Calculated properties

1. WS2 (Pmn2_1, no. 31): DFT-LDA (remark: doubtful: it includes the strain energy of another functional's geometry) energy of formation -0.9 eV per atom [observed: WS2 (P63/mmc): formation enthalpy -259.4 kJ/mol (thermochemical tables)]
2. Sc5YN6 (P2/m, no. 10): PET-MAD-S 1.6 (machine-learned potential) energy of formation -2.2 eV per atom
3. GaAlAs2 (P3m1, no. 156), P3m1-type order, 33% pairs of dissimilar atoms: DFT (PBE) energy of formation -0.4 eV per atom
4. In4AlP5 (R3m, no. 160): optB88-vdW energy of formation -0.3 eV per atom
5. BiSbSeTe2 (Imm2, no. 44): PET-MAD-S 1.6 (machine-learned potential) energy of formation 0.0 eV per atom
6. Mg6ZnSe7 (R-3m, no. 166): DFT (PBE) energy of formation -1.1 eV per atom
7. bixbyite Al2O3 (Ia-3): DFT (PBE) energy of formation -3.0 eV per atom [observed: Al2O3 (R-3c): formation enthalpy -1675 kJ/mol (298.15 K)]
8. Hg2Zn2SeSTe2 (Pmm2, no. 25): PW91 energy of formation -0.4 eV per atom